Calculated properties

Si<sub>2</sub>Ti<sub>2</sub>V (space group P4/mbm) by r2SCAN => bulk modulus B 152 GPa
Ge<sub>6</sub>MnNi<sub>6</sub> (space group P6/mmm) by r2SCAN => site magnetic moment (max.) 3.79 μB, spontaneous magnetization 0.00 T, abs(P(E<sub>F</sub>)) 0.00 %, energy gain of the FM state over the most stable alternative spin configuration -69 meV per magnetic atom
Ba<sub>2</sub>(SO<sub>4</sub>)<sub>2</sub>·H<sub>2</sub>O (space group P3<sub>1</sub>) by derived from a search for surface states (r2SCAN) (remark: may differ on a face or cut of like energy) => semilocal E<sub>g</sub>(surface)/E<sub>g</sub>(bulk) 92 %
magnesium niobate (MgNb<sub>2</sub>O<sub>6</sub>) (space group P-31m) by HSE06 => computed minimum direct band gap 4.90 eV, computed E<sub>g</sub>^SOC 4.77 eV, crystal density 4.86 g/cc, formation energy ΔE<sub>cp</sub> relative to the most competing phases 99 meV/atom [experiment: MgNb2O6 (Pbcn): optical gap = 4.2 eV (single crystal, 15 K, optical absorption edge); MgNb2O6 (magnocolumbite, Pbcn): density = 4.99 g/cm³]
C<sub>2</sub>TeY<sub>2</sub> (space group C2/m) by r2SCAN+rVV10 => average volume per atom 19.7 A^3/atom
AsCl<sub>2</sub>PSi<sub>2</sub> (space group P3) by r2SCAN => shear modulus 5 GPa, Young's modulus E 12 GPa
Ag<sub>9</sub>F<sub>2</sub>Pt<sub>6</sub> (space group P-31m), (0001) surface by RPBE => ΔE_O (RPBE) 3.87 eV, adsorption energy of OOH calculated with the RPBE functional 4.65 eV, RPBE adsorption energy of O relative to that of OOH -0.78 eV
IrSiSe (space group P21/c) by r2SCAN => average volume per atom 17.4 A^3/atom
niobium indium carbide (Nb<sub>2</sub>InC) (space group R-3m) by r2SCAN => bulk modulus B 163 GPa
BiCs<sub>2</sub>F<sub>7</sub> (space group Fmm2) by r2SCAN+rVV10 => magnetic moment 0.00 μB per atom
Hf2RuPdAs2 (space group I-42d), (001) surface by r2SCAN (remark: may be polar) => specific surface energy 1.81 J/m^2
LuNi (space group Cmcm) by r2SCAN => shear modulus 29 GPa, Young's modulus E 80 GPa
Ga<sub>3</sub>GeNi<sub>4</sub> (space group Im-3m) by r2SCAN => crystal density 8.93 g/cc, formation energy ΔE<sub>cp</sub> relative to the most competing phases 99 meV/atom, cohesive energy E<sub>c</sub> 4.15 eV atom⁻¹, electronic DOS g(E<sub>F</sub>) 0.39 per eV per atom
BaGeIrNSc<sub>2</sub>Th (space group P4/nmm) by r2SCAN => average volume per atom 22.4 A^3/atom
Ba<sub>3</sub>S<sub>5</sub>Sn (space group P4/ncc), (111) surface by r2SCAN => specific surface energy 0.50 J/m^2
ReIr2 (space group Pnma) by r2SCAN, from the Fermi surface => directionally averaged Drude plasma energy 4.97 eV
Sr2Ca3V3O13 (space group P-6) by r2SCAN+U => heat of formation -2.98 eV atom⁻¹
NbRe2N2 (space group P63/mmc), (10-11) surface by r2SCAN => specific surface energy 2.74 J/m^2
CaPd<sub>6</sub>Y (space group Fm-3m) by r2SCAN => crystal density 9.30 g/cc, formation energy ΔE<sub>cp</sub> relative to the most competing phases 32 meV/atom, cohesive energy E<sub>c</sub> 4.55 eV atom⁻¹, electronic DOS g(E<sub>F</sub>) 0.68 per eV per atom
scandium tantalate (ScTaO<sub>4</sub>) (space group P-42<sub>1</sub>m) by HSE06 => computed minimum direct band gap 5.07 eV, computed E<sub>g</sub>^SOC 4.73 eV
PdSe<sub>4</sub>SnTl<sub>2</sub> (space group I4/mcm) by r2SCAN => magnetic moment 0.00 μB per atom
BC<sub>28</sub>NSi<sub>30</sub> (space group P3) by r2SCAN => crystal density 3.21 g/cc, formation energy ΔE<sub>cp</sub> relative to the most competing phases 23 meV/atom, cohesive energy E<sub>c</sub> 6.37 eV atom⁻¹
Be<sub>2</sub>N<sub>2</sub>Sr (space group I4/mcm) by evGW0 from r2SCAN => minimum vertical QP gap in eigenvalue-only self-consistent GW with fixed W (evGW0) 3.89 eV
Ga<sub>5</sub>In<sub>7</sub>Sn<sub>3</sub>Zr<sub>5</sub> (space group F222), interstitial H by r2SCAN => interstitial hydrogen binding energy -0.81 eV, effective volume of one added hydrogen atom 3.8 Å3, change in the cell's net magnetic moment due to a single hydrogen interstitial 0.00 μB